Computed values

GW (G0W0 from PBE) predicts that AlBN2 (space group Pmc21) (+1% uniaxial strain along [100]) has a calculated band gap of 5.62 eV.
GGA-PBE gives AgCoCu₂ (space group R3̄m) a calculated band gap of 0.00 eV.
HSE predicts that O₆Pb₂SnTi (space group R3m) has a calculated band gap of 4.06 eV.
AM05 gives YMn3Hf3Ge6 (space group P6mm) a calculated band gap of 0.00 eV.
rev-vdW-DF2 predicts that ReSeTe (space group P6̄m2) has a calculated band gap of 0.00 eV.
r²SCAN predicts that NiSi₂ (space group Fm3̄m) (shear strain of +2.25% between the [001] and [110] directions) has a calculated band gap of 0.00 eV.
SCAN predicts that AgCs₂I₆Sb (space group P4/mmm) (at 6 gigapascals) has a calculated band gap of 0.00 eV.
DFT-LDA predicts that Zn2Ge3Sn3O8 (space group P4mm) (on the lattice of Zn2Cd3Sn3O8) has a calculated band gap of 0.89 eV.
GGA-PBE gives cubic O₂Zr a calculated band gap of 3.31 eV. Experiment gives it a band gap of 5.8 eV (cubic fluorite, indirect).
GGA-PBE predicts that MoSb (space group Pm3̄m) has a calculated band gap of 0.00 eV.
rSCAN gives rhombohedral NaNbO₃ (space group R3c) a calculated band gap of 3.17 eV. Experiment gives NaNbO3 (Pbcm) an optical gap of 3.5 eV (at an unstated temperature, by electron energy-loss spectroscopy, on a polycrystal).
HSE06@PBE gives GeO₈Si₂Sn (space group Pm) (+0.75% biaxial strain parallel to (001)) a calculated band gap of 4.14 eV.